DFT results

Within HSE, Mg2Ti2Ir2InAl (P-4m2) (+1% biaxial strain in the (001) plane) is found to have a volume of 16 Å3/atom.
Within r²SCAN+D3(BJ), Sb2S2Se (R3m) (remark: without LO-TO splitting) is found to have a maximum zone-center phonon frequency (no LO-TO splitting) of 272 cm-1.
Within r²SCAN, orthorhombic Pd₄AuCuSn₂ (Pmmm) ((001) biaxial strain, ε∥ = -4.5%, ε⊥ = 0) (remark: without LO-TO splitting) is found to have a maximum zone-center phonon frequency (no LO-TO splitting) of 248 cm-1.
Within PBEsol+DMFT, tetragonal Ni₂Al₃ (I4/mmm) (-2.4% [100] uniaxial strain) is found to have a long-time d-shell moment in the paramagnet (maximum over sites) of 0.020 μB, a largest unscreened (instantaneous) d-shell local moment of 0.927 μB and a QP mass enhancement of 1.102.
orthorhombic Mg₃MoN₄ (Pmn2₁) was studied in GGA-PBEsol (remark: doubtful), where its hole effective mass mh* harmonically averaged over directions equals 1.662 m₀.
tetragonal La₂Ru₄GeSb₃ (P-4m2) was studied in r²SCAN, where its formation energy equals -0.6 eV atom⁻¹.
Within GGA-PBEsol, MnGeO3 (C2/c) (spins ferromagnetic) is found to have a magnetic moment per atom of 1.0 μB per atom.
La2NiZnO6 (C2/m) was studied in Hartree-Fock, where its calculated band gap equals 10.7 eV.
MnCo6 (C2/m) was studied in SevenNet-l3i5 (machine-learned potential), where its volume equals 11 Å3/atom.
trigonal SrNb₂O₆ (strontium metaniobate) (P-31m) (-2.4% biaxial strain parallel to (0001)) was studied in HSE, where its relative change in the (0001) interplanar spacing equals 2.477 %.
Measurements on C6H8N10O10 (P-1) at ambient pressure find a volume of 10.11 Å³/atom (173 K, diffraction). Within r²SCAN+D3(BJ), triclinic C₆H₈N₁₀O₁₀ (P-1) (pressure: 6 GPa) is found to have a volume of 8 Å3/atom.
monoclinic Zr₆CN₅ (C2/m) (+2% [010] uniaxial strain) was studied in DFT-LDA, where its mean density of states in a window of roughly ±0.4 eV centred on EF equals 0.293 states/eV per atom.
trigonal SrMgZnF₆ (P312) was studied in vdW-DF, where its calculated band gap equals 5.9 eV.
In the lab, unstrained AgAlSe2 (chalcopyrite, I-42d) shows a density of 5.07 g/cm³ (X-ray). Within HSE, tetragonal AgAlSe₂ (silver aluminium selenide) (P-4m2) (+3% biaxial strain parallel to (001)) is found to have an a-axis lattice constant of 4.064 Å, a lattice parameter c of 6.129 Å, a mass density of 4.803 g cm⁻³, a mean NN distance of 2.493 Å, a min. Al–1NN distance of 2.436 Å and a maximum distance from Al to its first-shell neighbors of 2.436 Å.
tetragonal W₂MoSi₂ (P4/mbm) was studied in PET-OMat-S (machine-learned potential), where its volume equals 15 Å3/atom.
ilmenite-type calcium stannate was studied in DD-r²SCANH, where its calculated Eg (direct) equals 6.333 eV.
Within AM05, monoclinic K₄Au₄SnGe (C2) (constrained to the K₄Au₄SnPb lattice) is found to have a calculated band gap of 0.0 eV.
Within HSE, monoclinic Pb₂Cd₂SSe₃ (Cm) (pressure: 3 GPa) is found to have a maximum distance from S to its first-shell neighbors of 2.960 Å and a relative change in volume ΔV/V0 of -4.333 %.
Within r²SCAN, monoclinic NbTe2 (C2/m) (-1.5% biaxial strain in the (100) plane) is found to have a maximum distance from Te to its first-shell neighbors of 2.931 Å.
monoclinic Ca₂WSeO₈ (P2/c) (+2.25% [100] uniaxial strain, lateral dimensions fixed) was studied in GGA-PBEsol, where its conduction-band effective mass equals 1.04 m₀.
Zr2OsCo (R-3m) was studied in r²SCAN (remark: not the ground state), where its mean density of states in a window of roughly ±0.4 eV centred on EF equals 0.512 states/eV per atom and its maximum site-projected spin moment equals 1.602 μB.
tetragonal Cs₂RbFeF₆ (I4/m) was studied in PET-OMat-S (machine-learned potential), where its elastic stiffness constant C44 equals 7.94 GPa, its VRH Poisson's ratio equals 0.327, its longitudinal wave velocity of the polycrystalline aggregate equals 3.337 km/s, its polycrystalline shear wave velocity equals 1.692 km/s and its Debye temperature (elastic) equals 205.8 K.
Within r²SCAN, AgCu (P4/mmm) is found to have a formation energy of 0.1 eV atom⁻¹.
monoclinic Sr₃CaO₁₂ (C2) (+5.4% shear, axes [010] and [001]) was studied in r²SCAN, where its hole effective mass mh* harmonically averaged over directions equals 2.299 m₀, its strain energy equals 2.304 meV/atom and its shearing stress equals 0.998 GPa.